First-principles data

* tungsten diselenide, ultrathin sheet: GGA-PBE theoretical band gap 1.55 eV
* rutile tin dioxide in P4₂/mnm: r²SCAN elastic constant C33 437.7 GPa, elastic constant C44 99.52 GPa, Poisson's ratio (Hill average) 0.295, longitudinal speed of sound in a polycrystal 7.000 km/s, transverse speed of sound in a polycrystal 3.772 km/s, elastic Debye temperature 546.3 K [experiment: C33 449.6 GPa (cassiterite (rutile structure), 298 K), C44 103.1 GPa (cassiterite (rutile structure), 298 K), Poisson's ratio 0.29 (single crystal, Voigt-Reuss-Hill average of ultrasonic elastic constants), longitudinal speed of sound 7.02 km/s (rutile), transverse speed of sound 3.75 km/s (rutile, polycrystal), Debye temperature 563 K (rutile)]